Calculations on Pd(Sc)^{0} in trigonal Sc-Rh-Pd-Ga compound Sc3Rh2PdGa3 in #157 (vs. pure elements, 27 atoms/cell) with HSE06 (remark: doubtful: it includes the strain energy of another functional's geometry) yield a formation energy of 1.0 eV.
Calculations on the (110) surface of Ba2MgBi2 in Cmc21 (9.6 Å film) with PBEsol yield a surface energy σ of 0.7 J/m2.
With rMS-RPBEl, we obtain for a 2D form of monoclinic TeAsI in #11 (2-layer stack) a calculated smallest direct gap of 1.160 eV.
With GAM, we obtain for the (11-20) surface of CoPd3 in R-3m (6.7 Å film) a net magnetic moment μ of 0.7 μB per atom.
Calculations on a (110) slab of tetragonal ScAlN2 (scandium aluminum nitride) in #129 (t_film = 10.8 Å) with PBEsol yield a calculated smallest direct gap of 0.797 eV.
Calculations on hexagonal K2HfF6 (potassium hafnium fluoride) in #189 with r2SCAN yield a B_0 of 63 GPa.
Calculations on Ni(Li) (site 2 of 2) in orthorhombic Cs2Li3GaO4 (cesium lithium gallium oxide) in #72 (1-in-12 replacement) with r2SCAN yield a calculated max. energy gap near E_F of 1.423 eV and a calculated E_LUMO − E_HOMO of 1.423 eV.
With PET-OMat-S (machine-learned potential), we obtain for Ni(Pt)^{0} in tetragonal Fe-Pt-Pd-Ni compound Fe3PtPdNi3 in #99 (vs. pure elements, 32 atoms/cell) a formation energy of 0.6 eV.
As measured, SiC (4H, P63mc) has a work function of 4.5 eV. With PBEsol+D3, we obtain for a (010)-oriented orthorhombic SiC surface in #38 (t_film = 12.6 Å) an E_vac − E_F of 4.2 eV.
Calculations on tetragonal Y4ScAs5 (yttrium scandium arsenide) in #87 with r²SCAN+SOC (remark: doubtful: it includes the strain energy of another functional's geometry) yield a formation energy from the elements of -1.8 eV/atom.
Calculations on Co(Ag) in rhombohedral Ag3NO3Se in #161 (1-in-12 replacement) with PBEsol+DMFT yield a largest paramagnetic-state d-shell local moment at long times of 2.877 Bohr magnetons and a largest instantaneous d-shell magnetic moment of 2.916 Bohr magnetons.
Calculations on a neutral Au-on-In antisite in CrAu6In in P4/mmm (32-atom cell) with r2SCAN (remark: not the ground state) yield an electronic DOS in a window of about ±0.4 eV centered on the Fermi energy of 0.357 states/eV per atom, a spin polarization near the Fermi level of 3.59 %, a cell spin magnetic moment of 17.18 Bohr magnetons and a largest local magnetic moment (spin contribution) of 4.004 Bohr magnetons.
Calculations on V(Na)^{0} in orthorhombic Na2HgBr4 (sodium mercury bromide) in #65 (vs. pure elements, 28 atoms/cell) with PET-OMat-S (machine-learned potential) yield a formation energy of 3.6 eV.
Calculations on V(Sb)^{0} (5-fold site) in triclinic BaAg3Sb2 (barium silver antimonide) in #2 (24-atom supercell) with PBEsol yield an electronic DOS in a window of about ±0.4 eV centered on the Fermi energy of 0.280 states/eV per atom.
With r2SCAN, we obtain for Li(In) (11-fold site) in trigonal Pt-In compound Pt2In3 in #164 (1-in-18 replacement) an a-axis lattice constant of 4.549 Å, a cell parameter along the c axis of 5.570 Å, an average bond length at the dopant site (11 nearest neighbors) of 2.970 Å and a lattice volume change on a per-atom basis of -0.770 %.
With r2SCAN, we obtain for a (10-10)-oriented hexagonal Zr-Ta-Ir compound Zr2Ta3Ir surface in #194 (t_film = 14.3 Å) a mean nearest-neighbor separation of 2.809 Å, an extent of the slab's atomic coordinates along the surface normal of 12.71 Å and a shortest nearest-neighbor distance of 2.610 Å.
When SrSe (Fm-3m) is measured, the volume is 30.23 Å³/atom (diffraction). With SevenNet-0 (machine-learned potential), we obtain for rock-salt SrSe an atomic volume of 31 Å³/atom.
Calculations on V(Mg)^{0} in tetragonal Ca-Mg compound Ca5Mg in #123 (24-atom simulation cell, Ca-rich chemical potentials) with r²SCAN+D3(BJ)-ATM yield a formation energy of 0.8 eV.
With r2SCAN, we obtain for As(Si) (5-fold site) in orthorhombic Mg5Si3 (magnesium silicide) in #69 (1-in-12 replacement) a substitution energy E_sub of -1.0 eV.
Calculations on orthorhombic InGa4P4Sb in #44 with PBEsol yield an atomic volume of 23 Å³/atom.
With RPA@r²SCAN, we obtain for TaV5Ni2 in P-4m2 a formation energy from the elements of -0.1 eV/atom.
Calculations on Ag(Cr)^{0} in cubic Rb2AgCrCl6 (rubidium silver chromium chloride) in #225 (40-atom supercell) with r2SCAN yield a largest local magnetic moment (spin contribution) of 2.843 Bohr magnetons.
With rSCAN, we obtain for a 2D form of tetragonal SiSe2 in #115 (2-layer stack) a VBM depth below vacuum of 5.1 eV.
With N12, we obtain for La(Sr) (3-fold site) in orthorhombic Sr-Pd-In compound Sr5Pd2In in #69 (1-in-20 replacement) (remark: doubtful: it includes the strain energy of another functional's geometry) a substitution energy E_sub of -0.3 eV.